## ZnScAlO4 (Imma)
DFT (LDA) results
calculated smallest valence-to-conduction band gap at the same k-point: 3.313 eV

## NaTaSO2 (P4/mmm)
DFT-PBE results
calculated smallest valence-to-conduction band gap at the same k-point: 1.489 eV

## TiSiC2 (P3m1), -0.5% uniaxial strain along [0001]
hybrid DFT (HSE06) results
calculated smallest valence-to-conduction band gap at the same k-point: 1.676 eV

## InAlN2 (P3m1, #156), under biaxial strain of +1.6% in the (0001) plane
GLLB-SC results
calculated smallest valence-to-conduction band gap at the same k-point: 2.102 eV
expt.: Al0.5In0.5N (alloy, wurtzite, P63mc): optical gap = 2.56 eV (film, sputtered on sapphire, degenerate n-type 10^20-10^21 cm-3, Burstein-Moss shifted)

## ScGe2NbO6 (Amm2)
DFT-PBEsol results
calculated smallest valence-to-conduction band gap at the same k-point: 2.899 eV

## Al3PAsSb (Imm2, #44)
rev-vdW-DF2 results
calculated smallest valence-to-conduction band gap at the same k-point: 1.173 eV

## Mg2ZnO3 (P-6m2, #187), +2.4% uniaxial strain parallel to [1-100]
HSE06@PBE results
calculated smallest valence-to-conduction band gap at the same k-point: 4.027 eV

## orthorhombic tridymite (silica) (C222_1, #20), +0.75% uniaxial strain parallel to [100]
PBE+D3(BJ) results
calculated smallest valence-to-conduction band gap at the same k-point: 5.642 eV
expt.: unstrained SiO2 (P42/mnm): optical gap = 8.75 eV (single crystal, 290 K, optical absorption threshold)